Simulation summary

Neutral Co(Ir) in intermetallic Sc2IrCo [#225] (32-atom cell, from the pure elements) was studied in AM05 (remark: doubtful: it includes the strain energy of another functional's geometry), where its formation energy equals 1.53 eV.
Within r2SCAN+D3(BJ), intermetallic TaAu4 [#139] is found to have a formation energy of -0.07 eV per atom.
Within optB86b-vdW, the (100) surface of Pd5Se [C2/m] (15.4 Å film) is found to have a density of states within about 0.2 eV of the Fermi level of 0.973 states/eV per atom.
Within GAM, Ni(Ga) (site 2 of 2) in beta-Ga2Se3 [#9] (1 in 12) is found to have a net spin moment of the cell of 2.94 μB and a largest spin moment on one atom of 1.209 μB.
Within DFT-PBEsol, Cu4Al3GaO8 (copper aluminum gallium oxide) [#12] is found to have a volume of 10.2 Å³ per atom.
As substituting for O (2-fold site) in PdHgRh2O6 [Cmmm] (1 in 18) was studied in TM (remark: doubtful: it includes the strain energy of another functional's geometry), where its substitution energy equals 2.57 eV.
A (110) surface slab of ordered SrMg0.5Zn0.5 (about 14 Å thick (on the ordered crystal's own axes), with Hg for the outermost Zn) was studied in DFT-PBEsol, where its density of states within about 0.2 eV of the Fermi level equals 0.828 states/eV per atom.
The (001) surface of Ir2Ni [Pnma] (3.9 Å film) was studied in HISS, where its density of states within about 0.2 eV of the Fermi level equals 0.343 states/eV per atom, its spin polarisation near the Fermi level equals -24.87 % and its largest spin moment on one atom equals 1.105 μB.
ScZrTe (scandium zirconium telluride) [#129] was studied in PET-OMat-S (machine-learned potential), where its volume equals 23.0 Å³ per atom.
Within DFT-PBEsol, intermetallic Fe2Co2Ni [#160] is found to have a volume of 10.7 Å³ per atom.
Within DFT-PBEsol, CrLaCl2F4 [#139] is found to have a theoretical band gap of 1.40 eV.
Within HISS, a (110) surface slab of intermetallic HfTiMnRh (about 9 Å thick, with Co for the outermost Mn) is found to have a theoretical band gap of 0.00 eV.
Within DFT-PBEsol, Al(Zn) in intermetallic Sc4Co3Zn [#123] (1 in 4) is found to have a density of states within about 0.4 eV of the Fermi level of 0.570 states/eV per atom, a spin polarisation near the Fermi level of 7.87 % and a largest spin moment on one atom of 0.441 μB.
Within DFT-PBEsol, La(Y) in intermetallic YPtSn [#157] (1 in 9) is found to have a substitution energy of 0.23 eV.
Within DFT-HSE06, ordered Mg0.5Zn0.5O [#21] is found to have a theoretical widest gap near the Fermi level of 3.720 eV and a theoretical gap between filled and empty levels of 3.720 eV. Experiment gives Mg0.5Zn0.5O (alloy, P63mc) a band gap of 4.5 eV (film).
Within r2SCAN+rVV10, Hf substituting for Ti in TiNiGe [P4/nmm] (1 in 8) is found to have a density of states within about 0.4 eV of the Fermi level of 0.525 states/eV per atom.
Within r2SCAN+D3(BJ), a free-standing 2D crystal of ZnRe2O8 (zinc rhenium oxide) [#164] (1 layer) is found to have a theoretical smallest direct gap of 4.528 eV.
intermetallic MgAgCuIn [#216] was studied in DFT-PBEsol, where its density of states within about 0.2 eV of the Fermi level equals 0.206 states/eV per atom, its mean Fermi velocity equals 13.67 10⁵ m/s, its shear modulus (Hill average) equals 27.36 GPa, its Young's modulus (Hill average) equals 74.39 GPa, its elastic constant C11 equals 98.77 GPa and its elastic constant C12 equals 82.96 GPa.
Within CHGNet 0.3.0 (machine-learned potential), MnFe2F8 (manganese iron fluoride) [#121] (remark: not the ground state) is found to have a volume of 11.9 Å³ per atom.
Sb(S) (next to 3 Mo) in MoTaS4 (molybdenum tantalum sulfide) [#187] (1 in 16) was studied in vdW-DF-cx, where its density of states within about 0.4 eV of the Fermi level equals 0.523 states/eV per atom.
Mg2SeI2 [#164] was studied in optB86b-vdW, where its volume equals 28.2 Å³ per atom.
Al(Zn) (site 1 of 3) in Hg2Zn5Te7 (mercury zinc telluride) [#119] (1 in 10) was studied in DFT-r2SCAN, where its lattice constant a equals 4.404 Å, its lattice constant c equals 44.63 Å, its mean distance from the doped site to its 4 nearest neighbours equals 2.668 Å and its change in volume per atom equals 1.564 %.
Within vdW-DF-C09, Ge substituting for P (site 2 of 4) in In5AlP4Sb2 [P1] (1 in 8) (remark: doubtful: it includes the strain energy of another functional's geometry) is found to have a substitution energy of 1.06 eV.
Within DFT-PBEsol, the (0 1 0) surface plane of V5Ge (vanadium germanide) [#65] (6.1 Å film) is found to have a surface energy of 3.31 J/m².
the intermetallic Sr2PtIn6 (0001) surface [#164] (12.6 Å film) was studied in PET-OMAD-S (machine-learned potential), where its surface energy equals 0.78 J/m².
Pb(As) (3-fold site) in As3Se2 [#166] (1 in 21) was studied in rMS-RPBEl, where its density of states within about 0.4 eV of the Fermi level equals 0.292 states/eV per atom.
Within SG4, Cu substituting for Au in Ca3Pd8Au [R3m] (1 in 4) is found to have a density of states within about 0.4 eV of the Fermi level of 0.556 states/eV per atom.
Fe(Rh) in intermetallic TiRhCo2 [#123] (1 in 8) was studied in DFT-r2SCAN (remark: doubtful: the cells may be in different spin or electronic states, so their differences needn't come from the stated change), where its lattice constant a equals 3.602 Å, its lattice constant c equals 3.876 Å, its mean distance from the doped site to its 12 nearest neighbours equals 2.585 Å and its change in volume per atom equals 3.893 %.
Mo(Cr) in ScCrO4 (scandium chromium oxide) [#63] (1 in 6) was studied in DFT-r2SCAN, where its density of states within about 0.4 eV of the Fermi level equals 0.279 states/eV per atom, its spin polarisation near the Fermi level equals 99.99 %, its net spin moment of the cell equals 6 μB and its largest spin moment on one atom equals 1.162 μB.
C substituting for N (site 1 of 3) in ZrNb5N6 [P-6m2] (1 in 24) was studied in DFT-r2SCAN, where its density of states within about 0.4 eV of the Fermi level equals 0.241 states/eV per atom.
the orthorhombic WP (1 1 0) surface (4.2 Å film) was studied in DFT-HSE06, where its density of states within about 0.2 eV of the Fermi level equals 0.342 states/eV per atom.
the intermetallic RhIn2 (10-10) surface [#189] (6.4 Å film) was studied in DFT-r2SCAN, where its work function equals 4.38 eV.